Computed values

SrBi2O4, two-dimensional crystal, both in-plane lattice constants changed by +1.5% by GGA-PBE => conduction band minimum below the vacuum level 1.93 eV
Ga2AlAs3 (P3m1), ε_biax = +2.4% in the (0001) plane, all other strains zero by GFN1-xTB (tight binding) => E(ε) − E(0) 10.67 meV/atom, average in-plane stress (tensile positive) 2.937 GPa
Ca6ZnCoTi2O12 (R32) by rigid-ion Morse (force field) => elastic tensor component C44 54.30 GPa
MgTiSe3 (Cm) by r²SCAN (remark: doubtful: the gap is so narrow that the bands may be crossed or inverted) => calculated smallest direct gap 0.102 eV
Mn2PtPd (Pmmm), +3.6% uniaxial strain parallel to [100] by PET-OMat-S (machine-learned potential) (remark: doubtful: it relaxed to a cell whose proportions differ from the given one's by over 8%) => E(ε) − E(0) 3.798 meV/atom, uniaxial stress (+ tensile, − compressive) 1.658 GPa
InAlN2 (Cm) by HSE06@PBE => calculated smallest direct gap 2.295 eV; vs experiment: Al0.5In0.5N (alloy, wurtzite, P63mc): optical gap 2.56 eV (film, sputtered on sapphire, degenerate n-type 10^20-10^21 cm-3, Burstein-Moss shifted)
In2GaAlS6 (P-6m2), at 2 GPa by GGA-PBEsol => lattice parameter along the a axis 3.931 Å, unit cell dimension c 15.16 Å, density 4.247 g cm⁻³, average nearest-neighbor distance 2.414 Å, shortest center-to-vertex distance in the In coordination polyhedron 2.632 Å, longest In bond length in the first coordination shell 2.638 Å
ilmenite sodium antimonate (R-3), (0001) biaxial strain, ε = -1.2% by GGA-PBE => strain component in the direction normal to (0001) 0.658 %
diamond cubic Si (Fd-3m) by PBEsol0 => calculated smallest direct gap 3.922 eV; vs experiment: smallest direct gap 3.48 eV
InGa2AlAs4 (Cm) by PET-OMat-S (machine-learned potential) => atomic volume 25.1 Å³ per atom
NbRh3 (Pm-3m) by r²SCAN => DOS near EF (about ±0.2 eV) 0.517 states/eV per atom, mean carrier speed at the Fermi energy 5.586 10⁵ m/s
lead(II) oxide (PbO), two-dimensional crystal, both in-plane lattice constants changed by -2% by HSE06@PBE => ionization potential (IP) 5.49 eV
Mn3Ni6InGa2 (P-3m1), (0001) biaxial strain, ε = +1.2% by MACE-MPA-0 (machine-learned potential) => E(ε) − E(0) 3.439 meV/atom, average in-plane stress (tensile positive) 3.504 GPa
LaFeSi (P4/nmm) by MACE-MPA-0 (machine-learned potential) => lowest optical phonon frequency at Γ (imaginary shown as negative) 83.50 cm^-1
SnGa2O4 (Ama2), +2.25% [001]/[100] shear strain by HSE06@PBE => calculated smallest direct gap 4.100 eV
Ag2Se (Pn-3m) by PBEsol+U => calculated bandgap energy 1.51 eV; vs experiment: Ag2Se (P212121): band gap 0.07 eV (approximate)
GaAlAsSb (R3m) by GGA-PBEsol => formation energy from the elements -0.23 eV/atom
CdNaO2 (P4/mmm) by SevenNet-0 (machine-learned potential) => formation energy from the elements -0.93 eV/atom
ScLuTi2O6 (P-3m1), at 5 GPa by GGA-PBEsol => lattice parameter along the a axis 3.332 Å, unit cell dimension c 11.82 Å, density 6.012 g cm⁻³, average nearest-neighbor distance 1.994 Å, average Ti-site bond length (5 nearest neighbors) 1.947 Å
MnCoB2 (I-4m2) by GGA-PBEsol => atomic volume 7.8 Å³ per atom
SnSi3Ge4 (P-4m2), +1.6% uniaxial strain along [001] by GGA-PBE (remark: doubtful: the gap is so narrow that the bands may be inverted) => me* 0.14 m₀
CoZnTe2 (R-3m) by GGA-PBE => elastic tensor component C13 41.16 GPa, elastic tensor component C33 65.55 GPa, elastic tensor component C44 19.80 GPa, Poisson's ratio (Voigt–Reuss–Hill average) 0.340, longitudinal wave velocity of the polycrystalline aggregate 3.424 km/s, S-wave velocity of the polycrystalline material 1.687 km/s
ordered W0.5Mo0.5O3 (Cmm2), -3% uniaxial strain parallel to [001] by GGA-PBE => atomic volume 14.4 Å³ per atom
MgCrZn4 (P63mc) by GGA-PBE => lattice parameter along the a axis 5.121 Å, unit cell dimension c 8.240 Å
ordered NbW0.5Mo0.5 (P2/m), (100) biaxial strain, ε = -1.2% by GGA-PBE => DOS near EF (about ±0.2 eV) 0.584 states/eV per atom, mean carrier speed at the Fermi energy 6.797 10⁵ m/s
MgNa2SnSe4 (C2/m), keeping the MgAg2SnSe4 lattice by GGA-PBEsol => calculated smallest direct gap 0.408 eV
antifluorite lithium telluride by GGA-PBE => atomic volume 23.1 Å³ per atom; vs experiment: volume 22.93 Å³/atom (diffraction)
ordered Cd0.4Zn0.6S (R3m), (11-20) biaxial strain, ε = -1% by mBJ => calculated bandgap energy 2.99 eV
filled skutterudite LaCo4Sb12 by GGA-PBE => atomic volume 23.0 Å³ per atom
indium(III) oxide (In2O3) (R-3m) by GGA-PBEsol => density 3.315 g cm⁻³, average nearest-neighbor distance 1.947 Å, lattice parameter along the a axis 6.740 Å, average In-site bond length (3 nearest neighbors) 1.947 Å; vs experiment: In2O3 (D5_3, Ia-3): density 7.179 g/cm³
Cu2PBr (P-6m2), at 6 GPa by PBE+D3(BJ) => DOS near EF (about ±0.4 eV) 0.325 states/eV per atom
FePd2PtNi4 (P4mm), +1.5% uniaxial strain parallel to [001] by MACE-MPA-0 (machine-learned potential) => atomic volume 13.0 Å³ per atom